WGeSi in I4mm by DFT (PBEsol) (remark: doubtful: the average over energy may be far from the value at the Fermi level itself, and can even change the other way) -> density of states N(E) averaged over approximately EF ± 0.4 eV 0.197 states/eV per atom
platinum palladium silicide (Pt₃PdSi₄) in Pm, neutral Hᵢ, 32-atom supercell by DFT (PBEsol) -> density of states N(E) averaged over approximately EF ± 0.4 eV 0.264 states/eV per atom
indium gallium aluminum oxide (InGaAl₂O₆) in R3, neutral Ga(Al) (site 2 of 2), supercell size: 40 atoms, reference: pure elements by MACE-MPA-0+D3(BJ) (machine-learned potential) -> formation energy E_f 2.96 eV
CoSi2 in R-3m, Pd substituting for Co, under -1% of biaxial strain in the (111) plane, 1 in 8 by DFT-LDA -> density of states N(E) averaged over approximately EF ± 0.4 eV 0.314 states/eV per atom
lutetium nickel silicide (LuNi₂Si₂) in I4/mmm, neutral Lu(Ni), 25-atom simulation cell, -1% equibiaxial strain parallel to (001) by DFT (PBEsol) -> density of states N(E) averaged over approximately EF ± 0.4 eV 0.466 states/eV per atom
GaAlNP in Pmc2₁ by PET-OMAD-S (machine-learned potential) -> incompressibility 120 GPa
cristobalite-type GeO₂ in P4₁2₁2, (001) slab, 9.1 Å thick layer by DFT-LDA -> E_vac − E_CBM 5.73 eV
Fe2Co2PtNi in P4/mmm, (110) surface, 4.1 Å film by DFT (PBEsol) -> work function Φ 4.82 eV
intermetallic Li₂Sn₅ in P4/mbm, (100) slab, 10.2 Å thick layer by PBE+D3(BJ) -> computed Eg 0.00 eV
hafnium zirconium selenide (HfZrSe₄) in R-3m, neutral Va(Se) (next to 1 Hf, 3 Se and 3 Zr), supercell size: 24 atoms, reference: pure elements by r2SCAN meta-GGA -> formation energy E_f 0.57 eV
SnSi₃Ge₄ in Cm, B(Si) (site 2 of 3), B doping level: 8.33% by mBJ -> computed width of the largest electronic gap close to EF 0.600 eV, computed ε(lowest unoccupied) − ε(highest occupied) 0.000 eV
wurtzite AlAs in P6₃mc, (10-10) slab, 6.9 Å thick layer by RPBE -> computed direct gap Eg,dir 1.828 eV [experiment: bulk AlAs (zinc blende, F-43m): smallest direct gap = 2.9 eV (photoresponse of surface barrier contact)]